Q: What does PBEsol give for ZrTi$_6$Sb$_6$ (P6/mmm, no. 191)?
A: The near-Fermi-level density of states (DOS, window half-width ≈ 0.4 eV) is 0.600 states/eV per atom, the modulus of rigidity (Hill average) is 76.24 GPa, the E$_{VRH}$ is 186.5 GPa, the elastic modulus C$_{11}$ is 214.6 GPa, the elastic modulus C$_{12}$ is 62.54 GPa and the elastic modulus C$_{13}$ is 54.34 GPa.

Q: What does AM05 give for the (1 0 0) surface of Zr$_2$AuC (Cmcm, no. 63) (6.5 Å thin film) (remark: doubtful: it includes the strain energy of another functional's geometry)?
A: The surface energy per unit area is 2.36 J/m2.

Task: estimate the MACE-MPA-0 (machine-learned potential) result for the (001) surface of WPt12 (Im-3) (3.7 Å film).
Answer: surface energy per unit area 1.91 J/m2

Q: What does HISS give for a (110) film of Ti5Ru3 (about 9 Å thick)?
A: The computed band gap is 0.00 eV.

Q: What does HSE06+D3(BJ) give for $\mathrm{S_{Br}}$ in BaH$_5$O$_3$Br (P4/nmm, no. 129) (site fraction 1/4)?
A: The computed max. energy gap near E$_F$ is 3.471 eV, the computed highest occupied to lowest unoccupied eigenvalue gap is 1.779 eV, the total spin magnetic moment of the cell is 1 μ_B and the maximum spin magnetic moment on a single atom is 0.867 μ_B.

Q: What does HSE06 give for $\mathrm{Ta_{Nb}}$ in TiNbWO$_8$ (Amm2, no. 38) (site fraction 1/4)?
A: The near-Fermi-level density of states (DOS, window half-width ≈ 0.4 eV) is 0.004 states/eV per atom, the total spin magnetic moment of the cell is 4 μ_B and the maximum spin magnetic moment on a single atom is 0.713 μ_B.

Task: estimate the r2SCAN+D3(BJ) result for ZrTeS$_2$ (Pm, no. 6).
Answer: near-Fermi-level density of states (DOS, window half-width ≈ 0.4 eV) 0.142 states/eV per atom and formation energy referenced to the P21/m phases of ZrS$_3$ and ZrTe$_3$ 91.35 meV atom⁻¹

Task: estimate the r²SCAN result for Fe substituting for Ru in V2Ru (I4/mmm) (1 in 9).
Answer: near-Fermi-level density of states (DOS, window half-width ≈ 0.4 eV) 0.786 states/eV per atom

Q: What does r²SCAN give for $\mathrm{Vac_{Na}}$[0] in NaAsS$_2$ (Cc, no. 9) (32 atoms per supercell)?
A: The computed max. energy gap near E$_F$ is 1.609 eV and the computed highest occupied to lowest unoccupied eigenvalue gap is 0.000 eV.
Experimentally, undoped NaAsS2 (P21/c) has a band gap of 2.23 eV.

Q: What does PBEsol give for the (1 0 1) surface of AgBiOSe (P4/nmm, no. 129) (11.0 Å thin film)?
A: The VBM depth below vacuum is 4.92 eV.

Q: What does LDA give for the (1 0 0) surface of CaZn$_2$GaSi (I-4m2, no. 119) (8.0 Å thin film) (remark: doubtful)?
A: The near-Fermi-level density of states (DOS, window half-width ≈ 0.2 eV) is 0.314 states/eV per atom.

Task: estimate the r²SCAN result for a (001)-oriented slab of YIr$_4$Ga$_6$ (around 9 Å in thickness, indices relative to the ordered structure's axes).
Answer: WF 4.73 eV

Task: estimate the HSE06 result for the (110) surface of La3Ag2Zn (P4/mmm) (10.6 Å film).
Answer: WF 2.89 eV

Q: What does PET-OMat-S (machine-learned potential) give for Rh$_3$Ru$_4$Ti (Pmm2, no. 25)?
A: The modulus of rigidity (Hill average) is 122.9 GPa, the E$_{VRH}$ is 316.4 GPa, the highest Γ-point phonon frequency of the simulation cell is 239.4 cm⁻¹, the Voigt-Reuss-Hill Poisson ratio ν$_{VRH}$ is 0.287, the longitudinal sound speed in the polycrystalline material is 6.057 km/s and the transverse acoustic velocity v$_T$ in polycrystalline form is 3.308 km/s.

Q: What does PBEsol give for the (0 1 0) surface of lithium zirconate (Cmmm, no. 65) (14.2 Å thin film)?
A: The surface energy per unit area is 0.59 J/m2.

Task: estimate the PBEsol result for $\mathrm{F_{O}}$ (3-fold site) in monoclinic gadolinium niobate (site fraction 1/16).
Answer: total spin magnetic moment of the cell 27 μ_B and maximum spin magnetic moment on a single atom 6.844 μ_B

Task: estimate the r2SCAN+rVV10 result for a freestanding sheet of InSbSe (Cm, no. 8) (1 monolayer) (remark: doubtful).
Answer: VBM depth below vacuum 5.44 eV

Q: What does HSE06 give for the (10-11) surface of Sc$_2$Hf$_3$N$_4$ (P-3m1, no. 164) (10.8 Å thin film)?
A: The near-Fermi-level density of states (DOS, window half-width ≈ 0.2 eV) is 0.227 states/eV per atom.

Q: What does r²SCAN give for BaZn$_2$Bi$_2$ (I4/mmm, no. 139)?
A: The cell parameter a is 5.079 Å, the cell length c is 11.01 Å, the calculated density is 8.025 g/cm³, the mean nearest-neighbour distance is 2.910 Å and the closest atom–atom distance is 2.438 Å.

Q: What does r²SCAN give for Zr$_4$V$_3$Fe$_3$W$_2$ (R-3m, no. 166)?
A: The formation energy per atom is -0.06 eV per atom.

Q: What does HSE06 give for $\mathrm{Co_{Sr}}$[0] in Sr$_2$CoGe$_2$O$_7$ (P-42$_1$m, no. 113) (48 atoms per supercell)?
A: The computed max. energy gap near E$_F$ is 2.971 eV, the computed highest occupied to lowest unoccupied eigenvalue gap is 2.971 eV, the total spin magnetic moment of the cell is 15 μ_B and the maximum spin magnetic moment on a single atom is 2.642 μ_B.

Task: estimate the vdW-DF2 result for $\mathrm{Vac_{Sr}}$[0] (next to 7 Cu and 6 Sr) in Sr$_4$Cu$_3$Ga (Pmm2, no. 25) (32 atoms per supercell).
Answer: near-Fermi-level density of states (DOS, window half-width ≈ 0.4 eV) 0.650 states/eV per atom

Task: estimate the DD-RSH-CAM result for a neutral Ag-on-Na antisite (site 2 of 2) in Na2AgSbBr6 (R3) (40-atom cell).
Answer: computed max. energy gap near E$_F$ 3.706 eV and computed highest occupied to lowest unoccupied eigenvalue gap 3.706 eV

Q: What does r²SCAN give for the (1 0 1) surface of HfTa$_4$Si$_3$ (I4/mcm, no. 140) (9.0 Å thin film)?
A: The mean nearest-neighbour distance is 2.591 Å, the film thickness t from the outermost nuclear positions is 7.377 Å and the closest atom–atom distance is 2.495 Å.

Q: What does PBEsol give for $\mathrm{Vac_{Co}}$[0] (site 1 of 3) in NbMoCo$_4$ (R-3m, no. 166) (36 atoms per supercell)?
A: The mean outward NN displacement Δr around the defect is -0.043 Å and the maximum atomic displacement in the host lattice is 0.205 Å.

Q: What does TASK give for Rb$_2$LiCrI$_6$ (P-3m1, no. 164) (remark: doubtful)?
A: The conduction-band effective mass is 1.30 m_e.

Task: estimate the PET-OMat-S (machine-learned potential) result for Mo$_5$B$_2$As (I4/mcm, no. 140).
Answer: bulk modulus B$_0$ 245 GPa

Task: estimate the PBEsol result for Zr$_4$N$_3$ (I4/mmm, no. 139).
Answer: near-Fermi-level density of states (DOS, window half-width ≈ 0.4 eV) 0.477 states/eV per atom

Task: estimate the LDA result for Zr$_3$NiCu$_2$Al$_3$ (P31m, no. 157).
Answer: near-Fermi-level density of states (DOS, window half-width ≈ 0.4 eV) 0.602 states/eV per atom

Q: What does PBEsol give for the (0001) surface of Ba$_3$AlN$_3$ (P6$_3$/m, no. 176) (11.1 Å thin film)?
A: The electron affinity χ is 2.24 eV.

Task: estimate the PBEsol result for the (11-20) surface of Y$_3$AuZn$_2$ (P-3m1, no. 164) (7.5 Å thin film).
Answer: WF 3.59 eV

Task: estimate the r²SCAN result for AuCrTe2 (R-3m).
Answer: magnetization M 0.75 μ_B/atom